Simulation summary

SevenNet-0 (machine-learned potential) run on Mn2P2S3Te3, atomically thin sheet, +1% equibiaxial in-plane strain finished: elastic strain energy = 0.988 meV per atom, avg. in-plane σ_2D (tension > 0) = 0.425 N/m
hybrid DFT (HSE06) run on O6Pb2TiZr in P4mm, at a pressure of 2.5 GPa finished: theoretical electronic band gap = 3.0 eV
DFT (LDA) run on Co3NiSi8 in I4/mmm finished: density of electronic states g(E) within roughly 0.4 eV on either side of the Fermi level = 0.278 states/eV per atom
BLYP run on FeMnNi5Pd in Pmm2 finished: density of electronic states g(E) within roughly 0.2 eV on either side of the Fermi level = 0.748 states/eV per atom, spin polarization near the Fermi level = -36.98 %, maximum local spin moment = 3.349 Bohr magnetons
PBE+D3(BJ) run on tetradymite-type Sb2SeTe2, -1.6% equibiaxial strain in (0001) finished: lattice constant a = 4.125 Å, c lattice constant = 29.72 Å, ρ_calc = 6.571 g/cm³, average nearest-neighbor distance = 2.974 Å, minimum distance from Te to its nearest neighbors = 2.971 Å, longest Te–neighbour distance in the first coordination sphere = 2.971 Å [expt.: unstrained Sb2SeTe2 (rhombohedral tetradymite, R-3m): a = 4.178, c = 29.896 Å (300 K, hexagonal setting, powder XRD)]
GFN1-xTB (tight binding) run on GeSi3 in P2/m, -0.8% equibiaxial strain in (100) finished: mean atomic volume = 22 Å^3/atom
rev-vdW-DF2 run on Al2Ge2Te5 in P-3m1, at a pressure of 2 GPa finished: lattice constant a = 4.055 Å, c lattice constant = 16.41 Å, ρ_calc = 5.952 g/cm³, average nearest-neighbor distance = 2.833 Å, minimum distance from Al to its nearest neighbors = 2.713 Å, longest Al–neighbour distance in the first coordination sphere = 2.960 Å
DFT-PBE run on Ba2InNbO6 in P4/mmm, (001) plane strained biaxially by +1%, remaining dimensions unchanged finished: average nearest-neighbor distance = 2.213 Å, minimum distance from In to its nearest neighbors = 2.106 Å, longest In–neighbour distance in the first coordination sphere = 2.323 Å
MACE-MPA-0+D3(BJ) (machine-learned potential) run on Mg2STe in P3m1 (remark: without LO-TO splitting) finished: highest Γ-point phonon frequency = 337 cm⁻¹
DFT (LDA) run on BaSrHf2O6 in Amm2, -1% biaxial strain in the (001) plane finished: longest Sr–neighbour distance in the first coordination sphere = 2.934 Å, strain perpendicular to the (001) plane = 0.713 %
DFT (LDA) run on NbRu2IrO8 in Cmm2, +2% uniaxial strain along [001], other dimensions held finished: average nearest-neighbor distance = 1.959 Å, minimum distance from Ru to its nearest neighbors = 1.926 Å, longest Ru–neighbour distance in the first coordination sphere = 2.057 Å
GFN1-xTB (tight binding) run on S2W in P6_3/mmc, +2% equibiaxial strain in (0001) finished: theoretical electronic band gap = 1.4 eV [expt.: unstrained S2W (P63/mmc): band gap = 1.4 eV (bulk, indirect)]
GW (G₀W₀@LDA) run on AlInSb2 in P-4m2, at a pressure of 4 GPa finished: theoretical electronic band gap = 1.2 eV
DFT-PBE run on HfO6Pb2Zr in P4/mmm, constrained to the Pb2HfTiO6 lattice finished: theoretical smallest direct gap = 2.334 eV
SCAN run on C3Si2Sn in I-4m2 finished: mean atomic volume = 12 Å^3/atom
PET-OMat-S (machine-learned potential) run on GeSnTe2 in Pm, +3% equibiaxial strain in (001) finished: mean atomic volume = 33 Å^3/atom
GLLB-SC run on ferroelectric LiNbO3 in R3c (remark: doubtful) finished: electron effective mass = 1.67 m_e
DFT-PBE run on NbPdSe6Ta, atomically thin sheet finished: theoretical electronic band gap = 0.0 eV
DFT-PBE run on L10 FePt in P4/mmm, +0.5% biaxial strain in the (001) plane finished: density of electronic states g(E) within roughly 0.2 eV on either side of the Fermi level = 0.683 states/eV per atom, avg. Fermi velocity v_F = 4.942 10⁵ m/s, spin polarization near the Fermi level = -42.77 %, maximum local spin moment = 2.936 Bohr magnetons, elastic strain energy = 0.664 meV per atom, avg. in-plane stress (+ = tension) = 1.329 GPa [expt.: FePt (P4/mmm): ordered moment = 2.8 μB (for Fe, by neutron diffraction, on a bulk sample)]
PET-OMat-S+D3(BJ) (machine-learned potential) run on AlB3N2P2 in Imm2 finished: mean atomic volume = 14 Å^3/atom
DFT-PBEsol run on BCo4Y in P6/mmm, spin-unpolarized finished: theoretical electronic band gap = 0.0 eV
DFT-PBE run on IrPt7 in Cmmm, -1.5% biaxial strain in the (001) plane, other dimensions held finished: density of electronic states g(E) within roughly 0.2 eV on either side of the Fermi level = 1.555 states/eV per atom
GFN1-xTB (tight binding) run on AsIn3P2 in Imm2 finished: elastic Debye temperature θ_D = 231.5 K
DFT-PBEsol run on Co6Ge6Ti in P6/mmm finished: lattice constant a = 4.962 Å, c lattice constant = 7.641 Å, ρ_calc = 8.533 g/cm³, average nearest-neighbor distance = 2.420 Å, minimum distance from Ge to its nearest neighbors = 2.380 Å, longest Ge–neighbour distance in the first coordination sphere = 2.565 Å
HSE06@PBE run on Br2CdO2Zr in P4mm, at a pressure of 4 GPa finished: theoretical smallest direct gap = 2.866 eV
PBE+D3(BJ) run on Mo2S3Se5W2 in P3m1 finished: lattice constant a = 3.230 Å, c lattice constant = 25.04 Å, ρ_calc = 7.712 g/cm³, average nearest-neighbor distance = 2.470 Å, minimum distance from W to its nearest neighbors = 2.416 Å, longest W–neighbour distance in the first coordination sphere = 2.534 Å
DFT-PBEsol run on GaNNiV2 in P4/mmm finished: formation enthalpy = -0.6 eV atom⁻¹
DFT (LDA) run on CGeSnTa in P3m1 finished: density of electronic states g(E) within roughly 0.2 eV on either side of the Fermi level = 0.513 states/eV per atom
AM05 run on wurtzite AlSb in P63mc, +1% biaxial strain in the (11-20) plane finished: electron effective mass = 0.15 m_e [expt.: unstrained AlSb (F-43m): electron mass = 0.3 m_e (optical)]
DFT-PBEsol run on TaNbO4 in Cmmm finished: formation enthalpy = -2.6 eV atom⁻¹
PBE+D3(BJ) run on HfSSe in P-3m1 finished: mean atomic volume = 23 Å^3/atom
MACE-MPA-0 (machine-learned potential) run on Nb4TiN5 in I4/mmm finished: lowest optical phonon frequency at Γ (imaginary shown as negative) = 46.13 cm⁻¹